Computed values

Calculations on Mg3NiO4 in Pm-3m with PBEsol (remark: doubtful) yield a hole mass (harmonic mean over directions) of 0.796 m_e.

Calculations on a two-dimensional crystal of HfTiSe2Te2 with r2SCAN yield a density of states within about 0.2 eV of the Fermi level of 0.331 states/eV per atom.

With PBEsol, we obtain for anatase (titania) (under biaxial strain of +2% in the (001) plane) a strain normal to the (001) plane of -2.776 %.

Calculations on Sr2RuNbO6 in P4/mmm (under biaxial strain of +1.6% in the (110) plane) with SevenNet-0 (machine-learned potential) yield a volume of 13 Å³/atom.

Calculations on orthorhombic Cu3AsS4 (under biaxial strain of -0.8% in the (001) plane) with r2SCAN yield a computed band gap of 0.3 eV. In the lab, unstrained Cu3AsS4 (Pmn21) shows a band gap of 1.24 eV.

With GFN1-xTB (tight binding), we obtain for AlGa2PAs2 in Imm2 a volume of 23 Å³/atom.

With GW (G₀W₀@PBE), we obtain for zinc-blende PbTe in F-43m a computed band gap of 0.7 eV. Experiment gives PbTe (phase not stated) a band gap of 0.3 eV (300 K, direct, at L point).

Calculations on Ti6VC2N5 in R3m (ε_biax = +1.5% in the (0001) plane, all other strains zero) with PBEsol yield a density of states within about 0.4 eV of the Fermi level of 0.405 states/eV per atom, an energy relative to the unstrained cell of 8.773 meV/atom and a mean in-plane stress, positive in tension of 9.930 GPa.

With PBEsol, we obtain for a two-dimensional crystal of WMoS4 (+3% in-plane uniaxial strain perpendicular to the shortest lattice vector) an ionization energy of 5.8 eV.

Calculations on Zr2CSi in R-3m with revPBE yield an energy of formation of -0.7 eV/atom.

Calculations on rock-salt NaBr in Fm-3m with PBEsol yield a computed band gap of 4.1 eV. Experiment gives NaBr (Fm-3m) a band gap of 7.7 eV (single crystal).

Calculations on tetragonal InTe in I4/mcm with PET-OMAD-S (machine-learned potential) (remark: without LO-TO splitting) yield a top optical phonon of 182 cm-1.

With rigid-ion Morse (force field), we obtain for SnGeO4 in P21/c (under biaxial strain of -1.6% in the (001) plane) (remark: without LO-TO splitting) a top optical phonon of 893 cm-1.

With r2SCAN, we obtain for MnFePtPd in P4mm (remark: not the ground state) a density of states within about 0.2 eV of the Fermi level of 0.738 states/eV per atom, a mean Fermi velocity of 3.335 10⁵ m/s, a spin polarisation near the Fermi level of -64.98 % and a largest spin moment on one atom of 4.124 μB.

With PBE+D3(BJ), we obtain for ZnSnS3 in P3m1 (started as P3m1) an elastic constant C13 of 7.40 GPa, an elastic constant C33 of 28.36 GPa and an elastic constant C44 of 7.14 GPa.

Calculations on ScAlBN3 in P3m1 with MACE-MPA-0 (machine-learned potential) yield an energy of formation of -1.0 eV/atom.